DFT results

PET-OMat-S (machine-learned potential) predicts that indium nitride has a volume per atom of 16.1 Å³ per atom. In experiments on it, the volume is 15.39 Å³/atom (diffraction).

DFT (PBE) predicts that ZnNiSi₂O₆ (space group C2/c) (remark: doubtful) has an electron effective mass of 3.93 m_e.

r2SCAN meta-GGA predicts that zinc tin nitride (space group P3m1) has an E − E(Ima2) of -322.8 meV per atom.

WC predicts that vacancy-ordered double perovskite cesium hexachlorostannate (at 0.5 GPa) has a calculated direct band gap of 2.593 eV. In the lab, Cs2SnCl6 (cubic vacancy-ordered double perovskite, Fm-3m) at ambient pressure shows an optical gap of 3.97 eV (powder, UV-visible reflectance/absorption).

DFT-LDA gives RbBaInP₂ (space group P-4m2) a volume per atom of 37.3 Å³ per atom.

DFT (PBEsol) predicts that PtSe (space group P42/mmc) has a volume per atom of 21.3 Å³ per atom.

DFT (PBEsol) predicts that wurtzite zinc selenide (remark: doubtful) has a mean clamped-ion dielectric constant of 7.315 and a directionally averaged long-wavelength refractive index of 2.705. Measurements on ZnSe (F-43m) find an electronic permittivity of 5.9 and a refractive index of 2.66 (at 588 nm).

PET-OMat-S (machine-learned potential) gives TaNbCo4 (space group R-3m) (-1% uniaxial strain along [1-100]) an elastic strain energy of 1.245 meV per atom and a tension-positive uniaxial stress of -3.151 GPa.

DFT (PBEsol) gives a 2D form of germanium selenide (remark: without LO-TO splitting) a maximum zone-center phonon frequency (no LO-TO splitting) of 283 cm-1.

DFT (PBE) predicts that antiperovskite ZnCNi₃ has a volume per atom of 10.7 Å³ per atom.

r2SCAN meta-GGA predicts that rutile hafnium oxide (space group P4₂/mnm) has a calculated direct band gap of 4.534 eV. When HfO2 (phase not stated) is measured, the smallest direct gap is 5.9 eV.

DFT (PBEsol) gives Ba2ZrPbO6 (space group Fm-3m) (+2% biaxial strain in the (111) plane, other dimensions held) a static relative permittivity of 79.7.

PBEsol+D3 gives RbPb₂I₅ (space group I4/mcm) (at 4 GPa) (remark: doubtful) a hole effective mass (harmonic mean over directions) of 0.682 m_e.

r2SCAN meta-GGA gives a 2D form of TaWS₄ a WF of 5.97 eV.

DFT (PBEsol) predicts that BaPt₅ (space group P6/mmm) (-1.5% biaxial strain in the (0001) plane) has a mean density of states in a window of roughly ±0.2 eV centred on E_F of 0.625 states/eV per atom.

DFT (PBEsol) predicts that ZrTaC (space group P3m1) has a mean density of states in a window of roughly ±0.2 eV centred on E_F of 1.013 states/eV per atom and an average Fermi velocity of 2.753 10⁵ m/s.

PBE+U predicts that VP₂O₇ (space group P2₁) (+2.4% biaxial strain in the (100) plane) has a net magnetization of 0.10 μB/atom.

r2SCAN meta-GGA gives hafnium titanate (space group P-42₁m) (remark: doubtful) an electron effective mass of 3.57 m_e.

DFT (PBEsol) predicts that hexagonal LaBr3 (space group P63/m) (+2.4% biaxial strain in the (0001) plane) has a static relative permittivity of 9.7.

DFT (PBE) predicts that rubidium hexafluorocobaltate(III) (space group I4/mmm) has a max. atomic spin moment m_s of 3.197 μ_B.

rigid-ion Morse (force field) gives Sr₂ZrTiO₆ (space group Fm-3m) (+1% uniaxial strain along [111]) an elastic strain energy of 0.967 meV per atom and a tension-positive uniaxial stress of 2.363 GPa.

DFT (PBE) gives FeRu₃Zn₂Ge₂ (space group I4mm) a length of lattice vector a of 4.278 Å, a unit-cell edge length c of 11.97 Å, a mass density of 9.628 g/cm³ and a mean NN distance of 2.565 Å.

EAM (force field) gives Fe5Co2 (space group C2/m) (remark: without LO-TO splitting) a maximum zone-center phonon frequency (no LO-TO splitting) of 310 cm-1.

rev-vdW-DF2 predicts that TaPt₂Se₆ (space group P-3m1) has a formation energy from the elements of -0.48 eV atom⁻¹.